{"compound": "CaHe2SnF6", "space_group": "Fm-3m", "method": "PBEsol", "volume per atom [A^3/atom]": 15}
{"compound": "RhNaF6", "space_group": "R-3", "method": "r2SCAN", "volume per atom [A^3/atom]": 14}
{"compound": "Al3AuLa", "space_group": "I4mm", "method": "r2SCAN+rVV10", "volume per atom [A^3/atom]": 21}
{"compound": "TiZnAl", "space_group": "P-6m2", "method": "r2SCAN", "volume per atom [A^3/atom]": 15}
{"compound": "AuTa4", "space_group": "I4/m", "system": "-1% biaxial strain parallel to (110)", "method": "HSE06", "volume per atom [A^3/atom]": 18}
{"compound": "SnGe3Si8", "space_group": "P3m1", "method": "r2SCAN", "volume per atom [A^3/atom]": 22}
{"compound": "CaF2-type CoSi2", "system": "-2% [111] uniaxial strain", "method": "rVV10", "volume per atom [A^3/atom]": 13, "experimental value": "unstrained CoSi2 (Fm-3m): volume 12.87 Å³/atom (diffraction)"}
{"compound": "Pt2TiS2Se4", "space_group": "P3m1", "method": "LDA", "remark": "doubtful: it relaxed to a cell whose proportions differ from the given one's by over 8%", "volume per atom [A^3/atom]": 19}
{"compound": "Ga2SSe2", "space_group": "I4_1md", "method": "LDA", "volume per atom [A^3/atom]": 26}
{"compound": "CdPt4Ba", "space_group": "F-43m", "system": "+2% biaxial strain parallel to (001)", "method": "LDA", "volume per atom [A^3/atom]": 19}
{"compound": "La2Br4ICl", "space_group": "Amm2", "method": "r2SCAN", "volume per atom [A^3/atom]": 34}
{"compound": "Sc6As2PSe3", "space_group": "C2/m", "method": "r2SCAN+SOC", "volume per atom [A^3/atom]": 20}